Computed values

With DFT-PBE, we obtain for W7Co6 (R-3m, rhombohedral) a calculated band gap of 0.00 eV.
Calculations on Sm2Bi (Pnma, orthorhombic) with the Hubbard-I limit (on PBEsol, with multiplets scaled to measurement) yield a 4f electron-addition energy relative to the Fermi level of 0.40 eV and a valency of the lanthanide ion within Hubbard-I of 3.
With DFT-r2SCAN, we obtain for NaLiMnS2 (P3m1, trigonal) a ΔE_f of -1.33 eV per atom.
Calculations on LiSc(CO3)2 (R-3) with DFT-r2SCAN yield a mean atomic volume of 9.8 Å3/atom.
With DFT-r2SCAN, we obtain for Gd2ThO2N2 (R-3m, rhombohedral) a density of 9.29 g/cc, an energy relative to competing phases of 95 meV/atom and an E_coh per atom of 6.90 eV per atom.
Calculations on Li2CdGe (P-3m1, trigonal) with DFT-r2SCAN yield a total magnetic moment per atom of 0.00 μ_B/atom.
Calculations on Ba2AgBSe4 (C222, orthorhombic) with r2SCAN+rVV10 yield a density of 5.84 g/cc, an energy relative to competing phases of 174 meV/atom and an E_coh per atom of 4.25 eV per atom.
Calculations on Cs2PdIrO4 (Amm2, orthorhombic) with DFT-r2SCAN yield a mean atomic volume of 24.5 Å3/atom.
With DFT-PBE, we obtain for Sc2Ir6B3 (R-3m, rhombohedral) a total magnetic moment per atom of 0.00 μ_B/atom.
With DFT-r2SCAN, we obtain for LaPt5Sn (R-3m, rhombohedral) a total magnetic moment per atom of 0.00 μ_B/atom.
Calculations on Ti3O4 (Fd-3m, cubic) (double counting: fixed, kelvin: 600) with PBEsol+DMFT at 600 K with a fixed double counting, paramagnetic yield a paramagnetic DMFT band gap of 0.0 eV, a mass renormalisation factor within DMFT of 1.7, a Sommerfeld constant per formula unit calculated within DMFT of 19.9 mJ/(mol K²), a max. long-lived local moment m_z (DMFT, PM phase) of 0.4 μB and a largest single-axis instantaneous local moment from dynamical mean-field theory of 1.51 μB.
Calculations on CdB2O4 (P21/c, monoclinic) with DFT-HSE06 yield a ΔE_f of -2.12 eV per atom.